Calculated properties

We ran DFT-PBEsol on MnFe3Pt2Ni2 (Pmmm) and found that its cell volume per atom is 12.4 A^3/atom.

We ran DFT-PBEsol on MgZnO2 (C2/m) and found that its cell volume per atom is 9.5 A^3/atom.

When orthorhombic SiS2 (at 8 GPa) is calculated with PBE+D3(BJ), the cell volume per atom is 18.4 A^3/atom. When SiS2 (Ibam) at ambient pressure is measured, the volume is 24.65 Å³/atom (diffraction).

We ran SevenNet-l3i5 (machine-learned potential) on fluorite-type ScH2 (Fm-3m) and found that its cell volume per atom is 9.1 A^3/atom. When it is measured, the volume is 9.12 Å³/atom (diffraction).

We ran SevenNet-0 (machine-learned potential) on FeCo3PdNi3 (P-4m2) and found that its cell volume per atom is 11.4 A^3/atom.

We ran DFT-PBEsol on In4NPAs2 (P-42m) (at 2 GPa) and found that its cell volume per atom is 23.2 A^3/atom.

We ran WC on MgCu2 (I4/mmm) (-1.5% uniaxial strain along [100]) and found that its cell volume per atom is 13.7 A^3/atom. Measurements on unstrained MgCu2 (Fd-3m) find a volume of 14.42 Å³/atom (diffraction).

When Hf2GeSiO8 (Cmm2) is calculated with DFT-PBE, the cell volume per atom is 10.7 A^3/atom.